Experimentally, NbO2 (I41/a) has a volume of 11.69 Å³/atom (diffraction).
Q: What does PBEsol give for α-NbO2 (I41/a)?
A: The mean atomic volume is 11.6 Å^3/atom.

Q: What does PBEsol give for WNb₂O₆ (tungsten niobium oxide) (C222)?
A: The mass density is 3.964 g cm⁻³, the mean nearest-neighbor separation is 1.880 Å, the lattice parameter a is 5.309 Å, the b-axis length is 10.31 Å, the unit-cell edge length c is 7.126 Å and the average distance from the Nb site to its 4 nearest neighbors is 1.885 Å.

Q: What does PBEsol give for Cs₂U₂O₇ (cesium uranium oxide) (C2/m) (biaxially strained by +1.5% in the (001) plane) (remark: without LO-TO splitting)?
A: The maximum zone-center phonon frequency (no LO-TO splitting) is 768 1/cm.

Task: estimate the HSE03 result for UCu2P2O10 (C2/m) (+3% biaxial strain in the (010) plane, other dimensions held).
Answer: magnetic moment per atom 0.00 Bohr magnetons per atom

Task: estimate the PBEsol+DMFT result for Ti₂CoPd₂Si₄ (titanium cobalt palladium silicide) (P-3m1) (under uniaxial strain of +1.6% in the [11-20] direction).
Answer: largest screened d-shell local moment in the paramagnetic phase 0.191 Bohr magnetons, maximum equal-time d-shell moment 1.629 Bohr magnetons and ratio of the quasiparticle effective mass to the band mass 1.159

Task: estimate the PBEsol result for Mo₅Pt₄Mn intermetallic (P4/mmm).
Answer: mass density 15.06 g cm⁻³, mean nearest-neighbor separation 2.661 Å, lattice parameter a 2.700 Å, unit-cell edge length c 19.90 Å and average distance from the Mo site to its 12 nearest neighbors 2.739 Å

Task: estimate the optB86b-vdW result for Ni₂GaS₄ (nickel gallium sulfide) (Fd-3m).
Answer: calculated bandgap energy 0.00 eV

Q: What does AM05 give for AuZn₂Ga intermetallic (P4/mmm)?
A: The reflectivity at 589 nm is 74.01 %, the n at 589 nm is 2.693, the Im(ñ) at 589 nm is 5.273, the n at 193 nm is 0.755 and the Im(ñ) at 193 nm is 1.777.

Q: What does PBEsol give for CrMoN2 (P-3m1)?
A: The mean atomic volume is 8.9 Å^3/atom.

Q: What does PET-OMat-S (machine-learned potential) give for Ga8P2As4BiSb (I-42m)?
A: The mean atomic volume is 24.9 Å^3/atom.

Q: What does HSE06 give for K2NaYCl6 (R-3) (+3% biaxial strain in the (0001) plane, other dimensions held)?
A: The absorption edge at α = 10 μm⁻¹ is 6.871 eV, the reflectivity at 589 nm is 5.294 %, the n at 589 nm is 1.598, the Im(ñ) at 589 nm is 0.000, the n at 193 nm is 1.997 and the Im(ñ) at 193 nm is 0.001.

Task: estimate the SevenNet-0 (machine-learned potential) result for YZrTiNi₉ intermetallic (R3m) (biaxially strained by -1% in the (0001) plane).
Answer: mean atomic volume 13.3 Å^3/atom

Q: What does OFR2 give for SrPb₂Se₃ (strontium lead selenide) (Immm)?
A: The mean atomic volume is 29.1 Å^3/atom.

Task: estimate the rSCAN result for ordered Mg₀.₅Zn₀.₅S (P3m1).
Answer: formation energy from the elements -1.32 eV/atom

Q: What does HSE03 give for HfZr₂CrC₄ (hafnium zirconium chromium carbide) (P-1) (ordered variant in P-1)?
A: The DOS near EF (about ±0.4 eV) is 0.213 states/eV per atom, the spin polarisation near the Fermi level is 52.12 % and the largest on-site spin moment is 2.453 Bohr magnetons.

Task: estimate the PBEsol result for Cs₄CrGeBr₁₂ (R-3m) (under uniaxial strain of -3% in the [0001] direction).
Answer: avg. transverse strain εT 0.810 %

Task: estimate the r2SCAN result for Sn₃CdS₄ (tin cadmium sulfide) (Pm-3m) (constrained to the Sn₃ZnS₄ lattice).
Answer: Hill-averaged Poisson ratio 0.309, longitudinal acoustic velocity (polycrystalline average) 4.622 km/s, shear sound speed (polycrystalline) 2.428 km/s and Debye temperature (elastic) 286.8 K

Task: estimate the PBEsol result for ScPt₃Ge (scandium platinum germanide) (P4mm).
Answer: B0 144 GPa

Task: estimate the PBEsol+DMFT result for Nb₂Re₂S₅Te₃ (P3m1).
Answer: largest screened d-shell local moment in the paramagnetic phase 0.240 Bohr magnetons, maximum equal-time d-shell moment 1.695 Bohr magnetons and ratio of the quasiparticle effective mass to the band mass 1.059

Task: estimate the HSEsol result for a free-standing 2D crystal of ordered InBr₀.₅I₀.₅ (remark: doubtful).
Answer: valence band maximum below the vacuum level 6.17 eV

Task: estimate the PBEsol result for TiGaBr6 (R-3) (remark: without LO-TO splitting).
Answer: maximum zone-center phonon frequency (no LO-TO splitting) 228 1/cm

Q: What does PBEsol+U give for MgMnF₆ (magnesium manganese fluoride) (Fm-3m) (90° spiral spin structure)?
A: The largest on-site spin moment is 2.867 Bohr magnetons and the energy relative to the ferromagnetically initialized state is 1.965 meV per Mn atom.

Q: What does r2SCAN give for Ag3TlHfS4 (P-43m)?
A: The mean atomic volume is 27.2 Å^3/atom.

Task: estimate the optPBE-vdW result for BaSrAg₂PSb (Imm2) (constrained to the BaSrAg₂AsSb lattice).
Answer: DOS near EF (about ±0.4 eV) 0.109 states/eV per atom